## Ni2Mo3O8 (P63mc, no. 186)
PBE0-1/3 results
theoretical largest energy gap near the Fermi level: 4.218 eV
theoretical E_gap (HOMO-LUMO): 4.218 eV
highest spin moment of any atom: 1.788 μ_B
lab value: band gap 1.7 eV (polar hexagonal A2Mo3O8 (kamiokite type), single crystal, optical transmittance), ordered moment 1.47 μB (hexagonal, polar honeycomb M2Mo3O8 type, single crystal, for Ni, 2 K, single-crystal neutron diffraction)

## TiNbVSn (F-43m, no. 216), neutral point defect Nb_Ti, 32-atom cell, from the pure elements
r2SCAN results
remark: doubtful
E_f: 0.9 eV

## SrTcO3 (Imma, no. 74)
PBEsol results
near-Fermi-level density of states (DOS, window half-width ≈ 0.4 eV): 0.640 states/eV per atom

## rock-salt ScS (Fm-3m, no. 225), point defect In_Sc, 1 in 27
SG4 results
near-Fermi-level density of states (DOS, window half-width ≈ 0.4 eV): 0.498 states/eV per atom

## YTi2Fe9 (R-3m)
PBEsol results
remark: doubtful: it relaxed to a cell whose proportions differ from the given one's by over 8%
near-Fermi-level density of states (DOS, window half-width ≈ 0.4 eV): 1.022 states/eV per atom
spin polarization around the Fermi energy: -6.16 %
highest spin moment of any atom: 2.034 μ_B

## ZnO (P3m1, no. 156), point defect Ag_Zn (site 6 of 6), 16.7% Ag
PBEsol results
net spin magnetization integrated over the cell: 1 μ_B
highest spin moment of any atom: 0.499 μ_B

## SrTl (Pm-3m), (110) surface, 11.4 Å film
r2SCAN+D3(BJ) results
E_surf: 0.7 J m-2

## Y4S3O4 (Amm2, no. 38)
PBEsol results
heat of formation: -3.0 eV per atom

## SnTiO3 (P21/m), (010) surface, 5.6 Å film
HSE06 results
electron affinity: 2.4 eV

## Ag2CuAl (P2/m, no. 10)
r2SCAN results
lattice parameter along the a axis: 4.719 Å
lattice parameter b: 2.867 Å
unit-cell edge length c: 4.763 Å

## LiBi4Nb3O14 (C2/c), neutral Bi vacancy (7-fold site), 44-atom cell, from the pure elements
PBEsol results
remark: doubtful: the cell isn't fully relaxed
E_f: 5.6 eV

## Pd6InSn (P-6m2)
r2SCAN results
near-Fermi-level density of states (DOS, window half-width ≈ 0.4 eV): 0.457 states/eV per atom

## BaPdO3(110) surface (C2/m, no. 12), 9.7 Å film
SOGGA results
theoretical band gap: 1.4 eV

## YCo2Si2(100) surface (I4/mmm, no. 139), 5.7 Å film
r2SCAN results
E_surf: 2.3 J m-2

## FeIr3Rh12 (P4/mmm, no. 123), point defect Ag_Rh (site 1 of 5), 8.33% Ag
vdW-DF results
near-Fermi-level density of states (DOS, window half-width ≈ 0.4 eV): 1.250 states/eV per atom
spin polarization around the Fermi energy: -1.58 %
net spin magnetization integrated over the cell: 3.762 μ_B
highest spin moment of any atom: 3.106 μ_B

## IrNi5(10-10) surface (P-62m, no. 189), 7.5 Å film
PBEsol results
E_surf: 2.5 J m-2

## HfNbN2 (P-6m2, no. 187), point defect P_N (next to 3 Hf and 3 Nb), 1 in 24
r2SCAN+SOC results
remark: doubtful: it includes the strain energy of another functional's geometry
substitutional energy: 3.6 eV

## BaFeS2O8 (P-3, no. 147)
HSE06 results
remark: doubtful
theoretical largest energy gap near the Fermi level: 3.917 eV

## WRuGe2 (Fm-3m, no. 225), neutral point defect W_Ru, 32-atom cell
PBEsol results
near-Fermi-level density of states (DOS, window half-width ≈ 0.4 eV): 0.887 states/eV per atom

## Cs2Pb2STe2 (C2/m), neutral Pb-on-S antisite, 28-atom cell, from the pure elements
PBEsol results
E_f: 3.3 eV

## SrAl4O7 (C2/c), Sb substituting for Al (site 2 of 2), 1 in 16
PBEsol results
substitutional energy: 5.3 eV

## AuAl(100) surface (Pnma, no. 62), 9.3 Å film
v2-sregTM results
remark: doubtful
near-Fermi-level density of states (DOS, window half-width ≈ 0.2 eV): 0.425 states/eV per atom

## Y5Sn3 (P63/mcm, no. 193), point defect Zn_Sn, 1 in 12
PET-OMat-S (machine-learned potential) results
substitutional energy: 1.7 eV

## Ir2CoPt(110) surface (P4mm, no. 99), 3.8 Å film
PBEsol results
near-Fermi-level density of states (DOS, window half-width ≈ 0.2 eV): 1.547 states/eV per atom
spin polarization around the Fermi energy: -14.69 %
highest spin moment of any atom: 1.658 μ_B